Simulation summary

[optPBE-vdW] orthorhombic Ga2NSb (space group Pmc21, no. 26): volume = 19.7 Å³/atom
[BEEF-vdW] hexagonal ZrNi3Si2 (space group P6/mmm, no. 191): magnetic moment = 0.18 μB/atom
[hybrid DFT (HSE06)] hexagonal Ta4SnC2P (space group P-6m2, no. 187): lowest optical phonon at the zone centre (negative if imaginary) = 76.25 cm⁻¹
[DFT (PBEsol)] LaCu2Ga3 (space group P6/mmm) (remark: without LO-TO splitting): highest zone-center phonon = 250 cm-1
[PBEsol+D3(BJ)] monoclinic Ba2Mg2Te3Se (space group Pm, no. 6): formation energy = -1.33 eV/atom
[DFT (r2SCAN)] NaLiK2S2 (space group C2): electron effective mass = 0.34 m_e
[MACE-MPA-0 (machine-learned potential)] tetragonal CaFePtSi2 (space group I-4m2, no. 119): bulk modulus = 117 GPa
[DFT (PBEsol)] hexagonal BaRh2Ga3 (space group P6/mmm, no. 191): volume = 18.9 Å³/atom
[r2SCAN-L] tetragonal CdHgS2 (space group P-4m2, no. 115), at 8 GPa: volume = 23.4 Å³/atom
[PET-OMat-S (machine-learned potential)] tetragonal Pb5SSe3Te (space group I4mm, no. 107), uniaxial strain ε = -1.5% along [001] (remark: without LO-TO splitting): highest zone-center phonon = 187 cm-1
[DFT (r2SCAN)] tetragonal ScCo2Ag (space group P4/mmm, no. 123): volume = 14.7 Å³/atom
[DFT (r2SCAN)] triclinic MgCd3Zn2Se6 (space group P1, no. 1): calculated band gap = 1.57 eV
[DD-RSH-CAM] monoclinic PbZrO3 (space group P21/m, no. 11), at 12 GPa: calculated band gap = 4.21 eV
[SCAN] hexagonal La2Se2HF (space group P-6m2, no. 187): hole mass (harmonic mean over directions) = 1.012 m_e
[PET-OMat-S (machine-learned potential)] phenacite-type Ge3N4, (10-10) plane strained biaxially by -3%: volume = 12.2 Å³/atom
[HSEsol] L12 PtNi3, (110) plane strained biaxially by +2% (remark: doubtful: the cells may be in different spin or electronic states, so their differences needn't come from the stated change; without LO-TO splitting): highest zone-center phonon = 277 cm-1
[PET-OMat-S (machine-learned potential)] orthorhombic Si7C (space group Amm2, no. 38): volume = 17.6 Å³/atom
[DFT (r2SCAN)] monoclinic BaSrPtI (space group P21/m, no. 11): volume = 35.4 Å³/atom
[hybrid DFT (HSE06)] tetragonal Ca2MoInN (space group P4/mmm, no. 123): elastic constant C13 = 48.73 GPa, elastic constant C33 = 278.9 GPa, elastic constant C44 = 64.47 GPa, largest spin moment on one atom = 1.465 μB, Poisson's ratio (Hill average) = 0.194, longitudinal speed of sound in a polycrystal = 5.167 km/s
[MACE-MPA-0 (machine-learned potential)] tetragonal TiPtHg (space group P4/nmm, no. 129): volume = 18.2 Å³/atom
[DFT (r2SCAN)] tetragonal RbCsMgBr2Cl2 (space group I4mm, no. 107): electron effective mass = 0.39 m_e
[SevenNet-l3i5 (machine-learned potential)] Cu2ZnSiS4 (space group Pc), -1.2% biaxial strain in the (100) plane: volume = 18.1 Å³/atom [experiment: unstrained Cu2ZnSiS4 (Pmn21): volume 18.26 Å³/atom (296 K, diffraction)]
[mBEEF] CrAuSe4 (space group P2/m): formation energy = -0.36 eV/atom
[DFT (PBEsol)] Sc2InAl2N5 (space group R-3m), at 4 GPa: volume = 10.1 Å³/atom
[SevenNet-0 (machine-learned potential)] cubic antiperovskite K3AuO: formation energy = -0.80 eV/atom
[DFT (r2SCAN)] orthorhombic Mo2CoB2 (space group Immm, no. 71), (001) plane strained biaxially by -0.5%: longest distance from B to its first shell of neighbours = 2.057 Å, strain normal to the (001) plane = 0.330 %
[PET-OMAD-S (machine-learned potential)] orthorhombic Hg2ZnTe3 (space group Imm2, no. 44): volume = 32.2 Å³/atom
[hybrid DFT (HSE06)] cubic Rb2NaZnF6 (space group Fm-3m, no. 225) (remark: doubtful: the average over energy may be far from the value at the Fermi level itself, and can even change the other way): density of states within about 0.2 eV of the Fermi level = 0.660 states/eV per atom
[LAK] MgCdS2 (space group P4/mmm): formation energy = -1.19 eV/atom
[HSE06+D3(BJ)] Zr2TiSSe5 (space group Cm): calculated band gap = 0.42 eV
[r2SCAN+D3(BJ)] monoclinic WMo2S4Te2 (space group Cm, no. 8), uniaxial strain ε = +2% along [010] (remark: without LO-TO splitting): highest zone-center phonon = 427 cm-1
[r2SCAN+D3(BJ)] δ-Sb2Te, +1.6% [1-100] uniaxial strain, lateral dimensions fixed: mean distance to the nearest neighbour = 2.986 Å, shortest distance from Te to its first shell of neighbours = 3.007 Å, longest distance from Te to its first shell of neighbours = 3.183 Å